| Compound | Space group | System | Functional | Remark | Result | experimental value |
|---|---|---|---|---|---|---|
| TaMo3S6Se2 | No. 6 | - | PBE+D3(BJ) | - | average volume per atom 18.2 A^3/atom | - |
| ordered HgS0.25Te0.75 | No. 115 | - | PBE | doubtful | G_Hill 11.63 GPa; isotropic Young's modulus in the Voigt–Reuss–Hill (VRH) scheme 31.59 GPa; elastic modulus C11 57.25 GPa; elastic modulus C12 22.96 GPa; elastic modulus C13 31.84 GPa; elastic modulus C33 46.30 GPa | - |
| 1T-HfSe2 | P-3m1 | - | rev-vdW-DF2 | - | average volume per atom 24.9 A^3/atom | - |
| InGaSSe | - | isolated sheet, isotropic in-plane strain of +1% | PBE | - | me* 0.20 m₀ | - |
| Mg2ZnPb2 | No. 13 | - | PBEsol | - | mean bond length between the Pb site and its 9 nearest neighbours 3.238 Å | - |
| thallium hexafluorosilicate | No. 225 | -3% (111) biaxial strain | PET-OMAD-S (machine-learned potential) | - | total energy per atom referenced to zero strain 2.843 meV per atom; half-trace of the in-plane stress tensor (compression negative) -0.936 GPa | - |
| B2NSb | No. 187 | - | LDA | - | lowest zone-centre optic mode frequency (negative when imaginary) -329.0 cm-1 | - |
| cubic perovskite potassium nickel trifluoride | No. 221 | - | SevenNet-0 (machine-learned potential) | - | average volume per atom 13.5 A^3/atom | - |
| β-tin | - | at 2 gigapascals | PBEsol | - | basal-plane resistivity scaling figure of merit (ρ0λ) 7.676 10⁻¹⁶ Ω m²; ρλ along the c-axis 8.934 10⁻¹⁶ Ω m² | - |
| AlScO3 | Pm-3m | - | LDA | - | average volume per atom 9.2 A^3/atom | AlScO3 (Pnma): volume 9.30 Å³/atom (293 K, diffraction) |
| Fe4Pd | No. 139 | - | PET-OMat-S (machine-learned potential) | - | elastic modulus C44 84.87 GPa; Poisson's ratio νH in the Hill approximation 0.372; polycrystalline longitudinal sound velocity 5.179 km/s; aggregate shear-wave velocity VS 2.338 km/s; elastic Debye temperature θD 336.9 K | - |
| calcium metaplumbate | No. 221 | - | LDA | doubtful | average DOS within approximately ±0.2 eV of the Fermi level 0.099 states/eV per atom | - |